Computed values

compound & space group & case & experiment & theory & remark & result \\
\hline
Sr2HFBr2 & P-4m2 & - & - & MS2 & - & calculated minimum direct energy gap 4.712 eV \\
Ba2Zn2PBiO & Cm & - & - & DFT (r2SCAN) & - & ΔE$_f$ -1.2 eV/atom \\
Pb6CdSnSe8 & P2/m & -1.5% uniaxial strain along [100] & - & DFT (r2SCAN) & - & V/N 28 Å3/atom \\
W$_3$Pb & No. 223 & - & - & hybrid DFT (HSE06) & - & electronic DOS in a window of about ±0.2 eV centered on the Fermi energy 0.432 states/eV per atom \\
Ni2GeO4 & Fd-3m & at 2.5 GPa & - & DFT (r2SCAN) & - & photon energy at which the absorption coefficient reaches 10 μm⁻¹ 2.823 eV; reflectance at 589 nm 15.58 %; optical constant n at 589 nm 2.304; extinction coefficient k at 589 nm 0.001; optical constant n at 193 nm 2.024; extinction coefficient k at 193 nm 0.782 \\
Rb$_3$SbBr$_6$ & No. 225 & - & - & DFT-LDA & doubtful: it includes the strain energy of another functional's geometry & ΔE$_f$ -1.5 eV/atom \\
LiCuZnHfS$_4$ & No. 16 & - & - & DFT (r2SCAN) & - & calculated bandgap energy 1.6 eV \\
CoGeO3 & R32 & spins ferromagnetic & - & hybrid DFT (HSE06) & - & net magnetization 0.6 μB/atom \\
Pd$_5$Bi & No. 67 & uniaxially strained by +1.5% along [100] & - & hybrid DFT (HSE06) & - & calculated bandgap energy 0.0 eV \\
Ti$_4$MoIr$_3$ & No. 139 & - & - & PET-OMat-S (machine-learned potential) & - & ΔE$_f$ -0.8 eV/atom \\
CsNaPo & P4/nmm & - & - & PET-MAD-S 1.6 (machine-learned potential) & - & minimum optical phonon frequency ω$_{min}$ at the Γ point (imaginary modes negative) 39.17 cm^-1 \\
tetradymite (Bi$_2$Te$_2$S) & No. 166 & - & band gap 0.22 eV (polycrystal, from the Seebeck coefficient against temperature) & B1WC & - & calculated bandgap energy 0.8 eV \\
Ba$_3$GeTe$_4$ & No. 123 & - & - & hybrid DFT (HSE06) & - & photon energy at which the absorption coefficient reaches 10 μm⁻¹ 1.739 eV; reflectance at 589 nm 43.76 %; optical constant n at 589 nm 3.686; extinction coefficient k at 589 nm 2.064; optical constant n at 193 nm 1.938 \\
Mn$_2$Co$_3$Si & No. 164 & - & - & WC & - & net magnetization 1.5 μB/atom \\
CoNi$_4$Al$_5$ & No. 156 & -3.6% isotropic strain within the (0001) plane & - & DFT (PBEsol) & - & unit-cell edge length a 2.614 Å; cell parameter along the c axis 20.07 Å; D$_{calc}$ 5.994 g/cc; average nearest-neighbor distance 2.422 Å; shortest Al–neighbor distance in the first coordination shell 2.406 Å; longest Al–neighbour distance in the first coordination sphere 2.814 Å \\
Sc5InN6 & P2/m & - & - & PET-MAD-S 1.6 (machine-learned potential) & - & Voigt–Reuss–Hill shear modulus 145.4 GPa; VRH Young's modulus 348.3 GPa; Poisson's ratio (Voigt–Reuss–Hill average) 0.197; polycrystalline longitudinal elastic wave velocity v$_l$ 8.701 km/s; polycrystalline transverse sound velocity 5.343 km/s; Θ$_D$ (elastic) 777.7 K \\